First-principles data

alpha-quartz silica (P3<sub>1</sub>21, no. 152), +1% uniaxial strain along [0001]; PBE; computed minimum direct band gap 6.118 eV; vs experiment: unstrained SiO2 (P42/mnm): optical gap = 8.75 eV (single crystal, 290 K, optical absorption threshold)
3R-molybdenum disulfide (R3m, no. 160); PBE+D3(BJ); computed minimum direct band gap 1.774 eV
beta-germanium nitride (P6<sub>3</sub>/m, no. 176); PBE+D3; computed minimum direct band gap 2.163 eV
Cs<sub>2</sub>N<sub>2</sub>SeZn<sub>3</sub> (P6/mmm, no. 191), at 4.5 GPa; HSE06@PBE; computed minimum direct band gap 1.412 eV
Rb5Cl3Br2 (Immm); HSE06@PBE; computed minimum direct band gap 5.676 eV
Mg<sub>6</sub>SSe<sub>4</sub>Te (P3m1, no. 156); AM05; computed minimum direct band gap 1.419 eV
Pb<sub>3</sub>S<sub>6</sub>Sn<sub>2</sub>Zn (P4mm, no. 99), at 0.5 GPa; r²SCAN; computed minimum direct band gap 0.402 eV
half-Heusler TiCoAs (F-43m), +3% shear strain between [001] and [110]; GW (G0W0@PBE); computed minimum direct band gap 2.376 eV
GaN<sub>3</sub>ScY (P3m1, no. 156), on the lattice of YScInN3; GW (G0W0@PBE); computed minimum direct band gap 2.509 eV
Na<sub>2</sub>S<sub>4</sub>SiSr (I-42m, no. 121); HSE06@PBE; computed minimum direct band gap 4.207 eV; vs experiment: Na2S4SiSr (R3c): band gap = 3.87 eV (powder, 295 K, diffuse reflectance)
HfO<sub>6</sub>Zr<sub>2</sub> (C2, no. 5), on the lattice of HfTi2O6; PBEsol; computed minimum direct band gap 4.843 eV
Al<sub>2</sub>HfO<sub>6</sub>Sr (P4/mmm, no. 123), at 1.5 GPa; optB88-vdW; computed minimum direct band gap 2.721 eV
MoSSe (P-6m2, no. 187), -1% uniaxial strain along [0001]; r2SCAN+rVV10; computed minimum direct band gap 0.986 eV
monoclinic sodium hydroxide, +0.75% biaxial strain in the (010) plane; HSE06@PBE; computed minimum direct band gap 4.790 eV
CuAu-ordered AlGaAs2 (P-4m2), +3% biaxial strain in the (110) plane; PBEsol; computed minimum direct band gap 0.625 eV
GeSi<sub>5</sub> (Imm2, no. 44), +2.4% shear strain between [100] and [001]; HSE06@PBE; computed minimum direct band gap 1.651 eV